Tl₂PtCl₅Br (I4mm) by MACE-MPA-0 (machine-learned potential) → elastic constant C44 5.52 GPa, Poisson's ratio (Hill average) 0.241, longitudinal speed of sound in a polycrystal 1.711 km/s, transverse speed of sound in a polycrystal 0.999 km/s, elastic Debye temperature 106.0 K
Sr₂CoTcO₆ (I4/m) by PBEsol (remark: not the ground state) → elastic constant C44 -200.9 GPa, largest spin moment on one atom 2.486 μB
CaMg₆Y₂ (P6/mmm) by MACE-MPA-0 (machine-learned potential) → elastic constant C44 20.10 GPa, Poisson's ratio (Hill average) 0.222, longitudinal speed of sound in a polycrystal 5.042 km/s, transverse speed of sound in a polycrystal 3.015 km/s, elastic Debye temperature 329.8 K
Ta₆AuSb (P4̄m2) by SevenNet-l3i5 (machine-learned potential) → elastic constant C44 34.77 GPa, highest zone-centre vibration of the computed cell 194.7 cm⁻¹, Poisson's ratio (Hill average) 0.374, longitudinal speed of sound in a polycrystal 4.047 km/s, transverse speed of sound in a polycrystal 1.816 km/s, elastic Debye temperature 230.9 K
RbBrF (I4/mmm) by r2SCAN → elastic constant C44 4.06 GPa, Poisson's ratio (Hill average) 0.328, longitudinal speed of sound in a polycrystal 3.000 km/s, transverse speed of sound in a polycrystal 1.518 km/s, elastic Debye temperature 169.4 K
Cs2InBr5 (P4/mmm) by PBEsol → elastic constant C44 3.31 GPa, Poisson's ratio (Hill average) 0.297, longitudinal speed of sound in a polycrystal 2.077 km/s, transverse speed of sound in a polycrystal 1.115 km/s, elastic Debye temperature 108.6 K
Ti₄SnTe₈ (F4̄3m) by PBEsol → elastic constant C44 29.56 GPa, largest spin moment on one atom 0.455 μB, Poisson's ratio (Hill average) 0.270, longitudinal speed of sound in a polycrystal 3.611 km/s, transverse speed of sound in a polycrystal 2.026 km/s, elastic Debye temperature 222.9 K
ScAu5 (P-62m) by PET-OMAD-S (machine-learned potential) → elastic constant C44 34.35 GPa, Poisson's ratio (Hill average) 0.374, longitudinal speed of sound in a polycrystal 3.471 km/s, transverse speed of sound in a polycrystal 1.555 km/s, elastic Debye temperature 202.0 K
MoRh₃Zn₂ (P4/mmm) by PET-OMAD-S (machine-learned potential) → elastic constant C44 133.8 GPa, Poisson's ratio (Hill average) 0.314, longitudinal speed of sound in a polycrystal 5.481 km/s, transverse speed of sound in a polycrystal 2.852 km/s, elastic Debye temperature 398.8 K
Ba₃As₂Sb (P6̄2m) by PET-OMAD-S (machine-learned potential) → elastic constant C44 17.09 GPa, Poisson's ratio (Hill average) 0.300, longitudinal speed of sound in a polycrystal 3.160 km/s, transverse speed of sound in a polycrystal 1.689 km/s, elastic Debye temperature 168.3 K
HfPtGe (P-62m) by PET-OMat-S (machine-learned potential) (remark: doubtful: the cell is unstable against strain in DFT) → elastic constant C44 75.45 GPa, Poisson's ratio (Hill average) 0.400, longitudinal speed of sound in a polycrystal 3.844 km/s, transverse speed of sound in a polycrystal 1.571 km/s, elastic Debye temperature 205.0 K
WRhPtNi (I-4m2) by MACE-MPA-0 (machine-learned potential) → elastic constant C44 145.6 GPa, Poisson's ratio (Hill average) 0.312, longitudinal speed of sound in a polycrystal 5.372 km/s, transverse speed of sound in a polycrystal 2.805 km/s, elastic Debye temperature 386.5 K
SrNi₂Ga₂ (P4/nmm) by SevenNet-l3i5 (machine-learned potential) → elastic constant C44 17.18 GPa, Poisson's ratio (Hill average) 0.403, longitudinal speed of sound in a polycrystal 4.070 km/s, transverse speed of sound in a polycrystal 1.639 km/s, elastic Debye temperature 209.9 K
Fe₃Co₃Pt₂Ni₂ (P4mm) by SevenNet-l3i5 (machine-learned potential) → elastic constant C44 118.3 GPa, Poisson's ratio (Hill average) 0.321, longitudinal speed of sound in a polycrystal 4.579 km/s, transverse speed of sound in a polycrystal 2.353 km/s, elastic Debye temperature 340.1 K
Ag₂Cu₅ (R3̄m) by MACE-MPA-0 (machine-learned potential) → elastic constant C44 30.34 GPa, Poisson's ratio (Hill average) 0.352, longitudinal speed of sound in a polycrystal 4.234 km/s, transverse speed of sound in a polycrystal 2.022 km/s, elastic Debye temperature 281.1 K
WO3 (P4/nmm) by LDA → elastic constant C44 63.29 GPa, Poisson's ratio (Hill average) 0.288, longitudinal speed of sound in a polycrystal 7.040 km/s, transverse speed of sound in a polycrystal 3.843 km/s, elastic Debye temperature 534.4 K; vs experiment: WO3 (phase not stated): Debye temperature 380 K (1 to 55 K, calorimetric, heat capacity)
Pt5Cu4 (I4/mmm) by MEAM (force field) → elastic constant C44 67.43 GPa, Poisson's ratio (Hill average) 0.390, longitudinal speed of sound in a polycrystal 4.007 km/s, transverse speed of sound in a polycrystal 1.700 km/s, elastic Debye temperature 238.7 K
InAu₃Sn₃ (R3̄) by SevenNet-0 (machine-learned potential) → elastic constant C44 1.09 GPa, Poisson's ratio (Hill average) 0.470
AgAlSe₂ (silver aluminium selenide) (P4̄m2) by HSE06 → elastic constant C44 23.44 GPa, Poisson's ratio (Hill average) 0.347, longitudinal speed of sound in a polycrystal 4.114 km/s, transverse speed of sound in a polycrystal 1.990 km/s, elastic Debye temperature 228.6 K
PtPd₄Au₄ (I4/mmm) by EAM (force field) → elastic constant C44 56.15 GPa, highest zone-centre vibration of the computed cell 166.3 cm⁻¹, Poisson's ratio (Hill average) 0.398, longitudinal speed of sound in a polycrystal 3.712 km/s, transverse speed of sound in a polycrystal 1.530 km/s, elastic Debye temperature 205.8 K
WMo₂Cr (P4/mmm) by SevenNet-0 (machine-learned potential) → elastic constant C44 4.30 GPa, Poisson's ratio (Hill average) 0.472, longitudinal speed of sound in a polycrystal 4.734 km/s, transverse speed of sound in a polycrystal 1.096 km/s, elastic Debye temperature 151.2 K
Mg₃RhZn₈ (R3m) by PET-MAD-S 1.6 (machine-learned potential) → elastic constant C44 46.48 GPa, Poisson's ratio (Hill average) 0.257
TaCo₂Ni (I4̄m2) by SevenNet-0 (machine-learned potential) → elastic constant C44 71.71 GPa, Poisson's ratio (Hill average) 0.392, longitudinal speed of sound in a polycrystal 4.779 km/s, transverse speed of sound in a polycrystal 2.011 km/s, elastic Debye temperature 294.0 K
YSc₂In₂N₅ (R3m) by PET-MAD-S 1.6 (machine-learned potential) → elastic constant C44 89.88 GPa, Poisson's ratio (Hill average) 0.248
Co₃Pt₅ (P4/mmm) by MACE-MPA-0 (machine-learned potential) → elastic constant C44 118.4 GPa, Poisson's ratio (Hill average) 0.320, longitudinal speed of sound in a polycrystal 4.754 km/s, transverse speed of sound in a polycrystal 2.448 km/s, elastic Debye temperature 337.8 K
CdBe₃Te₄ (I4̄2m) by r2SCAN → elastic constant C44 38.34 GPa, Poisson's ratio (Hill average) 0.260, longitudinal speed of sound in a polycrystal 4.242 km/s, transverse speed of sound in a polycrystal 2.416 km/s, elastic Debye temperature 271.8 K
Ba₃Ta₂O₇ (I4/mmm) by SevenNet-0 (machine-learned potential) → elastic constant C44 39.10 GPa, Poisson's ratio (Hill average) 0.299
germanium-III by PET-OMAD-S (machine-learned potential) → elastic constant C44 36.22 GPa, Poisson's ratio (Hill average) 0.236, Vickers hardness (empirical estimate) 5.304 GPa, longitudinal speed of sound in a polycrystal 4.131 km/s, transverse speed of sound in a polycrystal 2.428 km/s, elastic Debye temperature 294.0 K; vs experiment: Ge (Fd-3m): Poisson's ratio 0.207 (isotropic average of measured elastic constants), Vickers hardness 7.5 GPa (single crystal, 300 K), longitudinal speed of sound 5.41 km/s; Ge (cubic, Fd-3m): transverse speed of sound 3.2 km/s; Ge (diamond, Fd-3m): Debye temperature 360 K (mean value)
HfNi5 (F-43m) by r2SCAN → elastic constant C44 110.0 GPa, largest spin moment on one atom 0.614 μB, Poisson's ratio (Hill average) 0.287, longitudinal speed of sound in a polycrystal 5.609 km/s, transverse speed of sound in a polycrystal 3.067 km/s, elastic Debye temperature 443.7 K
MgIrRhAl (F4̄3m) by vdW-DF2 → elastic constant C44 77.47 GPa, Poisson's ratio (Hill average) 0.275, longitudinal speed of sound in a polycrystal 5.145 km/s, transverse speed of sound in a polycrystal 2.868 km/s, elastic Debye temperature 385.2 K
D022-TiNi₃ by MEAM (force field) → elastic constant C44 93.66 GPa, Poisson's ratio (Hill average) 0.278, longitudinal speed of sound in a polycrystal 5.820 km/s, transverse speed of sound in a polycrystal 3.228 km/s, elastic Debye temperature 467.6 K
CaTa₂Ru₃ (P4/mmm) by SevenNet-l3i5 (machine-learned potential) → elastic constant C44 30.35 GPa, Poisson's ratio (Hill average) 0.360, longitudinal speed of sound in a polycrystal 4.147 km/s, transverse speed of sound in a polycrystal 1.939 km/s, elastic Debye temperature 250.8 K